DFT results

| Formula | Space group | Case | Method | Remark | Highest optical phonon frequency at Γ [cm⁻¹] | experiment |
|---|---|---|---|---|---|---|
| NaKCd2As2 | P4mm | - | GGA-PBEsol | without LO-TO splitting | 178 | - |
| rhombohedral Al4C3 | R-3m | +5.4% shear strain between [0001] and [11-20] | r²SCAN | without LO-TO splitting | 881 | Al4C3 (R-3m): highest zone-centre phonon 864 cm⁻¹ (the highest of six Raman-active modes, at room temperature, by Raman spectroscopy, on a powder) |
| TiNbSe4 | P2/m | +2% biaxial strain in the (001) plane, other dimensions held | GFN1-xTB (tight binding) | doubtful: it relaxed to a cell whose proportions differ from the given one's by over 8%; without LO-TO splitting | 272 | - |
| RhPt2Zn | Cmmm | (001)-plane biaxial strain: -3% | HSE06 | without LO-TO splitting | 251 | - |
| In4GaSb5 | Imm2 | +1.2% biaxial strain in the (001) plane | GGA-PBEsol | without LO-TO splitting | 197 | - |
| K2SnSTe2 | P3m1 | - | PET-MAD-S 1.6 (machine-learned potential) | without LO-TO splitting | 219 | - |
| Cs2SnClBr5 | I4mm | - | PET-OMAD-S+D3(BJ) (machine-learned potential) | without LO-TO splitting | 273 | - |
| SrHfV2O8 | C2/m | uniaxially strained by -0.75% along [001] | GGA-PBEsol | without LO-TO splitting | 962 | - |
| Sn3N4 | Pnma | on the lattice of Zr3N4 | PET-MAD-S 1.6+D3(BJ) (machine-learned potential) | without LO-TO splitting | 751 | - |
| CrB-type VB | Cmcm | -2.4% axial strain along [010] at fixed cross-section | PET-OMAD-S (machine-learned potential) | without LO-TO splitting | 790 | - |
| In3BP4 | Amm2 | - | GGA-PBEsol | without LO-TO splitting | 594 | - |
| K3F2Br | Immm | +4.5% axial strain along [100] at fixed cross-section | SevenNet-0 (machine-learned potential) | without LO-TO splitting | 204 | - |